PET-OMat-S (machine-learned potential) run on Cu2AuAl in Fm-3m, No. 225, at a pressure of 2.5 GPa (remark: without LO-TO splitting) finished: highest-frequency Γ mode without LO–TO splitting = 234 cm^-1
GGA-PBE run on CaMg7Sn4 in P-43m, No. 215 (remark: without LO-TO splitting) finished: highest-frequency Γ mode without LO–TO splitting = 264 cm^-1
PET-MAD-S 1.6+D3(BJ) (machine-learned potential) run on In2GaP2Sb in P3m1, No. 156 (remark: without LO-TO splitting) finished: highest-frequency Γ mode without LO–TO splitting = 364 cm^-1
PET-OMAD-S (machine-learned potential) run on Ge7Si in Amm2, No. 38 (remark: without LO-TO splitting) finished: highest-frequency Γ mode without LO–TO splitting = 375 cm^-1
GGA-PBEsol run on willemite-II silicon nitride (remark: without LO-TO splitting) finished: highest-frequency Γ mode without LO–TO splitting = 921 cm^-1; vs measured: Si3N4 (beta, P63/m): highest zone-centre phonon = 1045 cm⁻¹ (ceramic, 300 K, micro-Raman)
GGA-PBE run on LaAlSi in I41md, No. 109 (remark: without LO-TO splitting) finished: highest-frequency Γ mode without LO–TO splitting = 410 cm^-1; vs measured: highest zone-centre phonon = 422 cm⁻¹ (body-centered tetragonal, LaPtGe-type, single crystal, 300 K, polarized Raman spectroscopy)
GGA-PBEsol run on NaAlSi in P4/nmm, No. 129, biaxially strained by +2.25% in the (001) plane, cell otherwise fixed (remark: without LO-TO splitting) finished: highest-frequency Γ mode without LO–TO splitting = 379 cm^-1
PET-MAD-S 1.6 (machine-learned potential) run on MgTe3 in P-421m, No. 113, -3% (001) biaxial strain (remark: without LO-TO splitting) finished: highest-frequency Γ mode without LO–TO splitting = 264 cm^-1
GGA-PBEsol run on zinc blende gallium nitride, +2.4% (001) biaxial strain (remark: without LO-TO splitting) finished: highest-frequency Γ mode without LO–TO splitting = 520 cm^-1; vs measured: unstrained GaN (F-43m): highest zone-centre phonon = 552 cm⁻¹
GGA-PBE run on H-lanthanum borate (remark: without LO-TO splitting) finished: highest-frequency Γ mode without LO–TO splitting = 1234 cm^-1
GFN1-xTB (tight binding) run on Si2GeSn in P-4m2, No. 115 (remark: without LO-TO splitting) finished: highest-frequency Γ mode without LO–TO splitting = 351 cm^-1
optB88-vdW run on half-Heusler yttrium platinum bismuthide, ε = +2% along [111], all other strain components zero (remark: without LO-TO splitting) finished: highest-frequency Γ mode without LO–TO splitting = 151 cm^-1